Computed values

Within TM, tetragonal TlMoOF2 (P4/mmm, #123) (P4/mmm ordered phase) is found to have a calculated energy gap of 0.00 eV. Within GFN1-xTB (tight binding), rhombohedral moly disulfide (remark: doubtful: it relaxed to a cell whose proportions differ from the given one's by over 8%) is found to have a calculated energy gap of 1.05 eV. Within MN12-SX, tetragonal Ba5As2OTe (P4/mmm, #123) (cell parameters taken from Ba5Sb2OTe) is found to have a calculated energy gap of 0.99 eV. Within HSE, rhombohedral MgPbSSe (R3m, #160) (P = 6 GPa) is found to have a calculated energy gap of 0.18 eV. Within r2SCAN-L, HfSnS2Se2 (Cm) is found to have a calculated energy gap of 0.00 eV. Within MS0, tetragonal gallium monoselenide (I4/mmm, #139) is found to have a calculated energy gap of 0.00 eV. In the lab, GaSe (phase not stated) shows a band gap of 2.0 eV (approximate value). rhombohedral V2TaHfO6 (R3, #146) (cell parameters taken from TiTaV2O6) was studied in GGA-PBEsol, where its calculated energy gap equals 0.00 eV. Within r²SCAN, Bi5CN4 (I4/m) (remark: doubtful: it relaxed to a cell whose proportions differ from the given one's by over 8%) is found to have a calculated energy gap of 0.00 eV. Within MS1, tetragonal TiBa2GeO6 (P4/mmm, #123) (cell parameters taken from Ba2ZrGeO6) is found to have a calculated energy gap of 1.56 eV. monoclinic TiPbAs2O8 (C2/m, #12) ((010) plane strained biaxially by +1.5%) was studied in r²SCAN, where its calculated energy gap equals 2.83 eV. Within GW (G0W0 from r2SCAN), triclinic C22H24S2 (P-1, #2) (P = 2 GPa) is found to have a calculated energy gap of 4.22 eV. Within HSE, tetragonal bismuth iron oxide (+3% uniaxial deformation along [100], cell otherwise fixed) is found to have a calculated energy gap of 2.84 eV. BeZn2Se2Te (P3m1) (+1.5% biaxial strain in the (10-10) plane) was studied in PBEsol+D3, where its calculated energy gap equals 0.44 eV. monoclinic ferric niobate (P2/c, #13) ((001) plane strained biaxially by +1%) was studied in HSE, where its calculated energy gap equals 3.20 eV. When unstrained FeNbO4 (monoclinic, P2/c) is measured, the optical gap is 2.04 eV (powder, diffuse reflectance). Within vdW-DF-cx, Th3P4-type trihafnium tetranitride is found to have a calculated energy gap of 0.99 eV. Measurements on Hf3N4 (I-43d) find a band gap of 1.8 eV (cubic Th3P4 type, nearly direct; spectroscopy combined with theory, soft X-ray spectroscopy). Within LDA, cubic Cu4IrNb (F-43m, #216) is found to have a calculated energy gap of 0.00 eV. tetragonal CrMo4Si3 (I4/mcm, #140) ((100) plane strained biaxially by -0.5%) was studied in r²SCAN, where its calculated energy gap equals 0.00 eV. Within HSE06+D3(BJ), trigonal Sn2ZrSe6 (P-3m1, #164) is found to have a calculated energy gap of 1.11 eV. Within HISS, Pd2BiTe3 (P-3m1) is found to have a calculated energy gap of 0.00 eV. Within B1WC, triclinic InHg2AgSe2S2 (P1, #1) is found to have a calculated energy gap of 0.62 eV. tetragonal PtTa2SiGe (I4/m, #87) was studied in HSE, where its calculated energy gap equals 0.00 eV. triclinic C12H8N2Te4 (P-1, #2) (P = 1 GPa) was studied in MN12-SX, where its calculated energy gap equals 0.00 eV. orthorhombic cadmium metatitanate (Pnma, #62) was studied in M06-2X, where its calculated energy gap equals 7.24 eV. In experiments on it, the band gap is 2.8 eV (powder, diffuse reflectance). bcc gold was studied in GW (G0W0 from PBE), where its calculated energy gap equals 0.00 eV. Experiment gives Au (phase not stated) a band gap of 0 eV (a metal, no gap). Within r2SCANh, tetragonal magnesium dicarbide (P4_2/mnm, #136) ((100) plane strained biaxially by -1.5%) is found to have a calculated energy gap of 3.59 eV. Within HSE06+D3(BJ), Zn4SbP3Cl4 (Cm) is found to have a calculated energy gap of 1.45 eV. orthorhombic Sn2Cu5Ni (Pmm2, #25) (cell parameters taken from AgCu5Sn2) was studied in HSE, where its calculated energy gap equals 0.00 eV. tetragonal AuPd5Sb (P4/mmm, #123) was studied in PBEsol+DMFT, where its calculated energy gap equals 0.00 eV. Within SOGGA11-X, orthorhombic Al2Li2SeS3 (Amm2, #38) (P1-ordered, unlike-pair fraction 50%) is found to have a calculated energy gap of 3.59 eV. Within r²SCAN, orthorhombic CuAuLa2 (Pmc2_1, #26) is found to have a calculated energy gap of 0.00 eV. Within HSE, orthorhombic Cd2Ni3Pt3 (Pmmm, #47) (FM state) is found to have a calculated energy gap of 0.00 eV. Within HSE, tetragonal Cu2Ni5Ti (I4/mmm, #139) ((001) plane strained biaxially by +0.8%) is found to have a calculated energy gap of 0.00 eV.